DFT results

* Na4Ti3OsO12 (Pc): DFT (PBEsol) volume per atom 10.9 Å³/atom
* Cs3AgGe4 (Pmmn): r2SCAN meta-GGA volume per atom 37.1 Å³/atom
* trigonal Tl4Sn3Se5 (P-3m1, No. 164): r2SCAN+rVV10 volume per atom 29.1 Å³/atom
* tetragonal Na3TmHg2Pb2 (P4/mmm, No. 123): r2SCAN meta-GGA volume per atom 26.2 Å³/atom
* trigonal CdSb2O6 (P-31m, No. 162): r2SCAN+rVV10 volume per atom 12.7 Å³/atom
* NbOCl2 (C2): rev-vdW-DF2 volume per atom 20.3 Å³/atom
* YAcO2Te (Cmcm): HSE06 hybrid DFT volume per atom 22.0 Å³/atom
* monoclinic RuSb2Te (P21/c, No. 14): r2SCAN meta-GGA volume per atom 25.5 Å³/atom
* tetragonal SrBiI (P4/nmm, No. 129): DFT (PBEsol) volume per atom 34.2 Å³/atom
* cubic BaZn (Pm-3m, No. 221): r2SCAN+rVV10 volume per atom 33.0 Å³/atom
* tetragonal Ca2AlSi3H2 (P-4m2, No. 115): r2SCAN meta-GGA volume per atom 16.6 Å³/atom
* beta-thallium tellurite: r2SCAN+rVV10 volume per atom 19.5 Å³/atom [experiment: Tl2TeO3 (Pban): volume 20.07 Å³/atom (diffraction)]
* TlIrO3 (R-3): vdW-DF3-opt2 volume per atom 15.9 Å³/atom
* tetragonal LaNiAsO (P4/nmm, No. 129): r2SCAN meta-GGA volume per atom 17.4 Å³/atom
* Cs3AsO4 (I-43m): r2SCAN meta-GGA volume per atom 24.6 Å³/atom [experiment: Cs3AsO4 (Pnma): volume 23.30 Å³/atom (diffraction)]
* monoclinic Hg2ZnF4 (C2/c, No. 15): r2SCAN+rVV10 volume per atom 15.4 Å³/atom